First-principles data

formula; space group; case; functional; remark; result; expt.
WSSe; -; neutral S monovacancy in a sheet, cell size N_atoms = 36; DFT (PBEsol); doubtful; valence band maximum below the vacuum level 5.70 eV; -
Al₄CuAg; Cmme; -; r2SCAN meta-GGA; -; electronic density of states near the Fermi level (within about 0.4 eV) 0.306 states/eV per atom; -
Al₅Rh₄Ir; P4/m; -; DFT (PBEsol); -; "lattice parameter a 6.658 Å; length of lattice vector c 2.973 Å"; -
CuAuPtCo; Pmm2; -; DFT (PBE); -; heat of formation 0.01 eV atom⁻¹; -
C54-TiSi₂; -; (010) slab, film 4.1 angstroms in thickness; DFT (PBEsol); -; γ_surf 2.18 J/m^2; -
Ge9Si; Cm; neutral Ge vacancy (site 2 of 9), 30-atom cell, Si-rich; PBE+D3; doubtful: it includes the strain energy of another functional's geometry; defect formation enthalpy ΔHf 1.38 eV; -
ordered Hf₀.₂₅Zr₀.₇₅O₂; I4̄2m; substitutional Ta on the Zr site (site 1 of 2), 1/12 substitution; r2SCAN meta-GGA; -; substitution energy E_sub 3.42 eV; -
PbK₂SiTe₄; C2/m; (010) slab, film 4.2 angstroms in thickness; PET-MAD-S 1.6 (machine-learned potential); -; γ_surf 0.01 J/m^2; -
Si₂CGe; Cm; (010) slab, film 5.2 angstroms in thickness; DFT (PBE); -; electronic density of states near the Fermi level (within about 0.2 eV) 0.414 states/eV per atom; -
TiBr3; R-3; sheet, 1 layer; PBE+D3(BJ); -; work function 4.96 eV; -
Fe2P-type Pt₂Ge; P6̄2m; -; DFT (PBE); -; electronic density of states near the Fermi level (within about 0.4 eV) 0.212 states/eV per atom; -
MgZn3O4; Cm; (010) surface, 8.1 Å film; r2SCAN meta-GGA; -; CBM depth below vacuum 3.86 eV; -
Sn₂SSeTe₂; P3m1; neutral Te monovacancy (site 2 of 2), 24-atom cell, chemical potentials of the pure elements; SevenNet-l3i5 (machine-learned potential); doubtful: it includes the strain energy of another functional's geometry; defect formation enthalpy ΔHf -0.23 eV; -
hexagonal-diamond Ge; P6₃/mmc; (112̄0) slab, 10.0 Å slab, dangling bonds saturated with H; HSEsol; -; calculated lowest direct bandgap 1.888 eV; -
RuBr3; P63/mcm; neutral Ru vacancy, 24-atom cell, Ru-rich; SCAN; doubtful: it includes the strain energy of another functional's geometry; defect formation enthalpy ΔHf 1.92 eV; -
TiHfPbSrO₆; I4̄; -; SevenNet-l3i5 (machine-learned potential); -; volume per atom 13.2 Å^3/atom; -
SnZnAs₂; P4̄m2; substitutional Au on the Zn site, 1/8 substitution; PBEsol+D3; doubtful: it includes the strain energy of another functional's geometry; substitution energy E_sub 1.11 eV; -
Al7As4Sb3; R3m; neutral Al vacancy (site 2 of 7), 42-atom cell; HSE06 hybrid DFT; doubtful; "M_tot per cell 0.500 Bohr magnetons; largest atomic spin magnetic moment 0.158 Bohr magnetons"; -
BeGeAs₂; R3m; (112̄0) slab, film 3.8 angstroms in thickness; PW91; -; CBM depth below vacuum 4.43 eV; -
Na6TlBi; R-3m; neutral Na vacancy (next to 1 Bi, 10 Na and 3 Tl), 32-atom cell, from the pure elements; DFT (PBEsol); -; defect formation enthalpy ΔHf 0.45 eV; -
BaTeO4; I41/a; -; DFT (PBE); -; "mass per unit volume 5.147 g/cc; mean distance to the closest neighbouring atom 1.997 Å; lattice parameter a 5.747 Å; length of lattice vector c 12.85 Å"; -
ZrHf₂S₆; P3̄1m; -; SevenNet-0+D3(BJ) (machine-learned potential); -; heat of formation -1.66 eV atom⁻¹; -
FeLiF₄; Cmmm; -; PBE+U; "not the ground state; doubtful"; harmonic mean of the directional hole effective masses 1.972 m0; -
ordered In₀.₅Al₀.₅Sb; R3m; (112̄0) slab, film 6.7 angstroms in thickness; DFT (PBE); -; CBM depth below vacuum 4.51 eV; -
InSbSeTe2; R3m; sheet, 1 layer; r2SCAN+D3(BJ); -; cleaving energy 0.33 J/m^2; -
HgCdTe2; P-4m2; -; PET-OMat-S (machine-learned potential); -; volume per atom 36.7 Å^3/atom; -
SnSi₅; P2/m; substitutional In on the Sn site, 1/4 substitution; RPBE; doubtful: it includes the strain energy of another functional's geometry; substitution energy E_sub 0.46 eV; -
GeO2; Pa-3; (001) surface, 7.1 Å film; PBEsol+D3; -; CBM depth below vacuum 6.48 eV; -
CuNi₂Co₂; R3̄m; -; MACE-MPA-0 (machine-learned potential); -; minimum optical phonon frequency ω_min at the Γ point (imaginary modes negative) 84.46 cm^-1; -
D0a Ni₃Mo; -; -; DFT (PBEsol); -; volume per atom 11.4 Å^3/atom; volume = 11.90 Å³/atom (diffraction)
alpha-quartz SiO₂; -; -; PBE0; -; "calculated widest DOS gap near the Fermi level EF 8.424 eV; calculated HOMO-LUMO energy gap ΔEHL 8.424 eV"; band gap = 9.0 eV (quartz, approximate)
TiSi; Cmmm; (100) slab, film 5.4 angstroms in thickness; SevenNet-l3i5 (machine-learned potential); -; γ_surf 1.38 J/m^2; -